Calculations on alpha-TeI with GLLB-SC yield a theoretical direct gap E$_{g}$,dir of 1.256 eV. Measurements on it find an optical gap of 1.0 eV (α, powder, diffuse reflectance).
With RPBE, we obtain for the beta-Si$_{3}$N$_{4}$ (0001) surface (film thickness 4.4 Å) a theoretical direct gap E$_{g}$,dir of 1.316 eV. Experiment gives bulk Si3N4 (γ, spinel, Fd-3m) a band gap of 5.05 eV (direct).
With HSE06@PBE, we obtain for diamond cubic Si [No. 227] a theoretical direct gap E$_{g}$,dir of 3.293 eV. In experiments on it, the smallest direct gap is 3.4 eV (diamond, approximate).
With HSE06@PBE, we obtain for the ordered Ge$_{0.5}$Si$_{0.5}$O$_{2}$ (0 0 1) surface [No. 14] (film thickness 9.4 Å) a theoretical direct gap E$_{g}$,dir of 4.489 eV.
Calculations on the HfSnS$_{4}$ (1 1 0) surface [No. 74] (film thickness 10.4 Å) with PBE0@PBE yield a theoretical direct gap E$_{g}$,dir of 2.708 eV.
Calculations on an ultrathin sheet of Ge$_{4}$H (Br substitution at the outermost H sites) with DFT (r2SCAN) yield a theoretical direct gap E$_{g}$,dir of 0.156 eV.
Calculations on a sheet of WMoO6 [Pm] (2 layers) with PBE0@PBE yield a theoretical direct gap E$_{g}$,dir of 3.869 eV.
Calculations on the (100) NbBiTe4 surface [Pmn21] (5.7 Å thick layer) with DFT (PBEsol) yield a theoretical direct gap E$_{g}$,dir of 0.427 eV.
With DFT (PBEsol), we obtain for the BaCP$_{2}$ (10$\bar{1}$0) surface [No. 166] (film thickness 7.5 Å) a theoretical direct gap E$_{g}$,dir of 1.034 eV.
Calculations on ordered Sn$_{0.5}$Si$_{0.5}$O$_{2}$ [No. 31] with DFT (PBEsol) yield a theoretical direct gap E$_{g}$,dir of 1.978 eV.
Calculations on Mg2SSe [R3m] with PBEsol+D3(BJ) yield a theoretical direct gap E$_{g}$,dir of 2.573 eV.
With DFT (LDA), we obtain for Ge5SSe2Te2 [Cm] a theoretical direct gap E$_{g}$,dir of 0.328 eV.
Calculations on the ordered ZnS$_{0.8}$Se$_{0.2}$ (11$\bar{2}$0) surface [No. 160] (film thickness 3.9 Å) with DFT (PBE) yield a theoretical direct gap E$_{g}$,dir of 2.735 eV.
With PBEsol+D3(BJ), we obtain for the Ga$_{2}$AlSb$_{3}$ (1 0 0) surface [No. 44] (film thickness 8.7 Å) a theoretical direct gap E$_{g}$,dir of 0.769 eV.
With HSE06@PBE, we obtain for the (11-20) surface of InAlN2 [R3m] (5.0 Å film) a theoretical direct gap E$_{g}$,dir of 1.562 eV. When Al0.5In0.5N (alloy, wurtzite, P63mc) is measured, the optical gap is 2.56 eV (film, sputtered on sapphire, degenerate n-type 10^20-10^21 cm-3, Burstein-Moss shifted).
With DFT (PBE), we obtain for α-quartz SiO2 [P3121] a theoretical direct gap E$_{g}$,dir of 5.896 eV. Measurements on SiO2 (P42/mnm) find an optical gap of 8.75 eV (single crystal, 290 K, optical absorption threshold).
Calculations on the (10-10) surface of wurtzite AlP [P63mc] (16.7 Å film) with HSE06@PBE yield a theoretical direct gap E$_{g}$,dir of 2.695 eV. Experiment gives bulk AlP (zincblende, F-43m) a smallest direct gap of 3.58 eV (300 K).
With PBE+D3(BJ), we obtain for the In$_{3}$PAs$_{2}$ (11$\bar{2}$0) surface [No. 156] (film thickness 8.5 Å) a theoretical direct gap E$_{g}$,dir of 1.110 eV. Measurements on bulk In3PAs2 (alloy, F-43m) find a band gap of 0.7 eV (0 K, transmission edge and photoluminescence).
With DFT (PBEsol), we obtain for Si$_{3}$Ge$_{2}$Sn [No. 44] a theoretical direct gap E$_{g}$,dir of 0.222 eV.
With optB88-vdW, we obtain for GaTaO$_{4}$ [No. 141] a theoretical direct gap E$_{g}$,dir of 3.720 eV.
Calculations on an ultrathin sheet of SiSSe [No. 156] (1 layer thick) with r2SCAN+rVV10 yield a theoretical direct gap E$_{g}$,dir of 1.791 eV.
Calculations on the β-PtI$_{2}$ (0 1 0) surface (film thickness 12.8 Å) with HSE06@PBE yield a theoretical direct gap E$_{g}$,dir of 1.099 eV.
Calculations on the MgSiO$_{3}$ (1 0 0) surface [No. 12] (film thickness 20.8 Å) with HSE06@PBE yield a theoretical direct gap E$_{g}$,dir of 4.971 eV. In experiments on bulk MgSiO3 (enstatite, Pbca), the band gap is 8.8 eV (300 K, normal-incidence specular reflectance).
With HSE06@PBE, we obtain for chalcopyrite InGaP2 [I-42d] a theoretical direct gap E$_{g}$,dir of 1.976 eV. Measurements on InGaP2 (alloy, F-43m) find a band gap of 1.9 eV (295 K).